[r2SCAN+rVV10] Ca3BN3 (P4/mmm), (110) surface: VBM depth below vacuum = 2.79 eV
[r2SCAN+rVV10] KSn3As3 (Pnma), (001) surface: VBM depth below vacuum = 3.43 eV
[r2SCAN] monoclinic Si2C6H18S (C2/c), (0 0 1) surface: VBM depth below vacuum = 5.93 eV
[r2SCAN+D4] rhombohedral SbSiTe3 (R-3), (0001) surface: VBM depth below vacuum = 4.95 eV
[r2SCAN] tetragonal NaLiS (P4/nmm), (0 0 1) surface: VBM depth below vacuum = 3.83 eV
[r2SCAN+U] cubic TmCrF6 (Fm-3m), (1 0 0) surface (remark: 4f levels left out): VBM depth below vacuum = 7.66 eV
[r2SCAN+rVV10] orthorhombic BaLu2O4 (Pnma), (0 0 1) surface: VBM depth below vacuum = 4.62 eV
[r2SCAN] orthorhombic LaO(NO3) (Pmmn), (0 0 1) surface: VBM depth below vacuum = 7.60 eV
[r2SCAN] Sr2CoN2 (I4/mmm), (110) surface: VBM depth below vacuum = 3.51 eV
[r2SCAN] Rb2LiMnH6 (P-3m1), (10-10) surface: VBM depth below vacuum = 1.68 eV
[r2SCAN] Ba3GaO5 (I4/mcm), (101) surface: VBM depth below vacuum = 4.83 eV
[r2SCAN] orthorhombic Y2IrO6 (P2_12_12_1), (1 0 0) surface: VBM depth below vacuum = 5.19 eV
[r2SCAN] TaMoO4 (Cmmm), (010) surface: VBM depth below vacuum = 4.61 eV
[r2SCAN] CaSnO3 (R-3), (0001) surface: VBM depth below vacuum = 4.40 eV; vs measured: CaSnO3 (Pnma): ionisation energy = 8.207 eV (film, 17 nm, in situ UPS)
[r2SCAN] monoclinic Al2Si2O7 (C2/c), (1 1 -1) surface: VBM depth below vacuum = 8.33 eV
[r2SCAN] β-NaFeO2-type MgSiN2, (1 0 0) surface: VBM depth below vacuum = 4.91 eV